Simulation summary

Crystal & Space group & Case & measured & Theory & Remark & Result \\
\hline
GeSiN$_{2}$O & No. 9 & (0 1 0) surface, d$_{slab}$ = 8.5 Å & - & PBE & - & VBM depth below vacuum 6.6 eV \\
NbW2 & Fmmm & (100) surface, 4.8 Å film & - & PBE & - & density of electronic states g(E) within roughly 0.2 eV on either side of the Fermi level 1.395 states/eV per atom \\
ZrTiSi$_{2}$ & No. 26 & neutral Zr monovacancy (V$_{\mathrm{Zr}}$), pure-element reservoirs, 32-atom supercell & - & PBEsol & - & defect formation enthalpy ΔH$_{f}$ 3.8 eV \\
NbWMoC3 & P3m1 & N substituting for C (next to 3 Mo and 3 Nb), 1 in 12 & - & PBE & - & substitution energy E$_{sub}$ -1.7 eV \\
SnSi$_{3}$ & No. 156 & - & - & PBE & - & volume 24 Å³/atom \\
TiCoNiSi$_{6}$ & No. 107 & (1 0 0) surface, d$_{slab}$ = 3.6 Å & - & r2SCAN & - & vacuum work function 4.7 eV \\
Ge2SbGaTe5 & P3m1 & neutral Te vacancy (next to 6 Ge), 36-atom cell & - & rev-vdW-DF2 & - & average outward breathing displacement of the defect's nearest neighbours 0.022 angstrom; maximum atomic displacement in the host lattice 0.197 angstrom \\
GeSi11 & P3m1 & In substituting for Ge, 1 in 4 & - & PBEsol & doubtful: the moment doesn't fit the electron count, so bands are partly filled on this k-mesh & total spin moment m$_{s}$ of the cell 0.555 μ_B; largest atomic spin magnetic moment 0.042 μ_B \\
Y$_{2}$OTe$_{2}$ & No. 187 & (11-20) surface, d$_{slab}$ = 4.0 Å & - & HSE06@PBE & - & EA 3.0 eV \\
MnCo$_{6}$Pt & No. 123 & - & - & r2SCAN & - & density of electronic states g(E) within roughly 0.4 eV on either side of the Fermi level 0.846 states/eV per atom; spin polarization around the Fermi energy -69.34 %; largest atomic spin magnetic moment 3.353 μ_B \\
AuCu$_{3}$Sn$_{4}$ & No. 12 & (0 1 0) surface, d$_{slab}$ = 6.3 Å & - & r2SCAN & - & vacuum work function 4.4 eV \\
Li$_{7}$Sn$_{2}$ & No. 65 & - & volume = 17.84 Å³/atom (diffraction) & PBE & - & volume 18 Å³/atom \\
TiGe$_{2}$O$_{6}$ & No. 5 & (0 0 1) surface, d$_{slab}$ = 11.6 Å & - & PBEsol & doubtful: the cells may differ in a second way, such as a distortion that only some of them made, so their differences needn't come from the stated change & surface energy 0.7 J/m^2 \\
GeCSi$_{6}$ & No. 6 & - & - & PBE & - & volume 18 Å³/atom \\
Ni$_{3}$Al$_{2}$Sb$_{2}$ & No. 8 & - & - & PBE & - & cell parameter a 11.75 angstrom; unit-cell parameter b 3.943 angstrom; c-axis length 5.101 angstrom; ρ$_{calc}$ 6.902 g/cm^3; average nearest-neighbor distance 2.502 angstrom; lattice parameter β (conventional cell) 105.4 ° \\
CuPt-ordered Ga$_{2}$PAs & - & (11-20) surface, d$_{slab}$ = 3.9 Å & - & LDA & - & VBM depth below vacuum 5.5 eV \\
Sn$_{3}$SeS$_{5}$ & - & atomically thin sheet & - & PBEsol & doubtful: the cell and its end members may not have kept one structure & mixing energy relative to isostructural SnSe$_{2}$ and SnS$_{2}$ sheets 2.640 meV/atom \\
In$_{3}$GaN$_{2}$As$_{2}$ & No. 35 & - & - & PBE & - & volume 21 Å³/atom \\
NaAgN2O4 & Cm & C substituting for N (site 2 of 2), 25% C & - & PBE & - & cell parameter a 8.348 angstrom; unit-cell parameter b 3.681 angstrom; c-axis length 8.352 angstrom; mean dopant–neighbour distance over the 2 closest atoms 1.242 angstrom; atomic volume change ΔΩ/Ω$_{0}$ 4.365 % \\
Pt9AuHg2P2 & Cm & close pair & - & r2SCAN & - & closest separation of the Au atom pair 2.901 angstrom \\
orthorhombic Mo₃ReS₈ & Pmm2 & - & - & PBE+D3(BJ) & - & cell parameter a 3.133 angstrom; unit-cell parameter b 12.07 angstrom; c-axis length 5.453 angstrom \\
6R-CaSi2 & R-3m & Sr substituting for Ca, 1 in 8 & - & PBE & - & substitution energy E$_{sub}$ 0.2 eV \\
Sn$_{2}$SiGeO$_{8}$ & No. 44 & - & - & LDA & - & hole effective mass (harmonic mean over directions) 1.365 mₑ \\
carbon & No. 227 & - & shear modulus = 534 GPa (diamond, natural diamond), Young's modulus = 1140 GPa (single crystal, GHz ultrasonic interferometry), C11 = 1076 GPa (diamond, single crystal, 293 K, ultrasonic), C12 = 125 GPa (cubic, single crystal), C44 = 576 GPa (diamond, 300 K), Poisson's ratio = 0.069 (isotropic average of measured elastic constants) & r2SCAN & - & Hill shear modulus 548.8 GPa; E$_{Hill}$ 1171 GPa; second-order elastic constant C$_{11}$ 1112 GPa; second-order elastic constant C$_{12}$ 120.3 GPa; second-order elastic constant C$_{44}$ 587.1 GPa; polycrystalline Poisson's ratio ν (Hill average) 0.067 \\